* CrV2O5 (Cmcm): r2SCAN meta-GGA bulk elastic modulus 202 GPa
* Ti$_4$RbO$_3$N$_2$ (R-3m): r²SCAN+rVV10 bulk elastic modulus 197 GPa
* NbSiBi (P4/nmm): r2SCAN meta-GGA bulk elastic modulus 119 GPa
* W$_2$La$_5$O$_{12}$ (C2/m): r²SCAN+U+rVV10 bulk elastic modulus 154 GPa
* Sc$_4$TeS$_5$ (C2/m): r2SCAN meta-GGA bulk elastic modulus 58 GPa
* Al$_7$LiO$_2$N$_6$ (P2/m): r2SCAN meta-GGA bulk elastic modulus 170 GPa
* InScTe$_2$ (R-3m): r²SCAN+rVV10 bulk elastic modulus 37 GPa
* Bi2ZrO4Se (P4/mmm): r2SCAN meta-GGA bulk elastic modulus 123 GPa
* Mn$_4$TaHf (P-6m2): r2SCAN meta-GGA bulk elastic modulus 105 GPa
* PdAs$_3$ (Im-3): GGA-PBEsol bulk elastic modulus 102 GPa
* Rh$_2$ZrY (Fm-3m): r2SCAN meta-GGA bulk elastic modulus 142 GPa
* AuPt$_4$Pd (C2/m): r2SCAN meta-GGA bulk elastic modulus 223 GPa
* silver gallium telluride (AgGaTe$_2$) (P-4m2): r2SCAN meta-GGA bulk elastic modulus 46 GPa [measured: AgGaTe2 (I-42d): bulk modulus 41.21 GPa (powder)]
* Cd$_4$Te$_3$S (Pmm2): r²SCAN+rVV10 bulk elastic modulus 46 GPa
* V$_5$Zn$_5$CdLi$_6$SbO$_{24}$ (P1): GGA-PBEsol bulk elastic modulus 61 GPa
* barium trititanate (BaTi$_3$O$_7$) (P2$_1$/m): r2SCAN meta-GGA bulk elastic modulus 113 GPa